{"compound": "Cd2Ag2Ba3As4", "space_group": "No. 164", "system": "cell parameters taken from Ba3Au2Cd2As4", "method": "DFT (PBEsol)", "calculated E_gap [eV]": 0.00}
{"compound": "CaPt3ZnAl", "space_group": "P2/m", "method": "DFT (PBEsol)", "bulk modulus B [GPa]": 140}
{"compound": "ordered Sn0.375Ge0.375Si0.25", "space_group": "No. 156", "method": "r2SCAN meta-GGA", "remark": "without LO-TO splitting", "highest-frequency Γ mode without LO–TO splitting [cm-1]": 439}
{"compound": "CdInAsS", "space_group": "R3m", "method": "PET-OMAD-S (machine-learned potential)", "bulk modulus B [GPa]": 56}
{"compound": "Pt3V", "space_group": "No. 221", "method": "vdW-DF-cx", "mean density of states in a window of roughly ±0.2 eV centred on EF [states/eV per atom]": 1.087, "average electron speed at the Fermi level [10⁵ m/s]": 2.468, "spin polarization near the Fermi level [%]": 74.17, "largest atomic spin magnetic moment [Bohr magnetons]": 1.393, "experiment": "Pt3V (phase not stated): ordered moment = 1 μB (for V, 1.7 K, atomically ordered)"}
{"compound": "PtIrBa2O6", "space_group": "No. 225", "method": "PET-OMat-S (machine-learned potential)", "remark": "not the ground state; without LO-TO splitting", "highest-frequency Γ mode without LO–TO splitting [cm-1]": 524}
{"compound": "Sr2ZrTiO6", "space_group": "C2/m", "method": "MACE-MPA-0+D3(BJ) (machine-learned potential)", "G_VRH [GPa]": 73.53, "modulus of elasticity (Hill average) [GPa]": 192.1, "Poisson's ratio (Voigt–Reuss–Hill average)": 0.306, "longitudinal wave speed cL in a polycrystal [km/s]": 7.107, "polycrystalline transverse sound velocity [km/s]": 3.755, "elastic Debye temperature θD [K]": 530.6}
{"compound": "ScTiIn", "space_group": "Cmcm", "method": "r2SCAN meta-GGA", "total magnetic moment per atom [Bohr magnetons per atom]": 0.69}
{"compound": "ordered Cd0.25Zn0.75S0.75Se0.25", "space_group": "No. 160", "method": "DFT-LDA", "calculated lowest direct band-gap energy E_dir [eV]": 1.241}
{"compound": "ordered Al0.5Ga1.5SSe2", "space_group": "No. 8", "method": "r2SCAN meta-GGA", "crystallographic density Dx [g/cc]": 3.710, "average nearest-neighbor distance [Å]": 2.301, "lattice parameter a [Å]": 13.24, "b [Å]": 7.013, "length of lattice vector c [Å]": 6.987, "angle β between the conventional lattice vectors a and c [degrees]": 121.8}
{"compound": "SnCu3", "space_group": "No. 194", "method": "DFT (PBEsol)", "resistivity ρ at 300 K [μΩ cm]": 7.1, "experiment": "SnCu3 (Cmcm): resistivity = 8.93 μΩ cm (polycrystal, 295 K, van der Pauw)"}
{"compound": "scheelite-type calcium molybdate", "space_group": "No. 88", "system": "+1% uniaxial strain parallel to [001]", "method": "DFT (PBEsol)", "mean atomic volume [Å³ per atom]": 12.8, "experiment": "unstrained CaMoO4 (I41/a): volume = 12.98 Å³/atom (diffraction)"}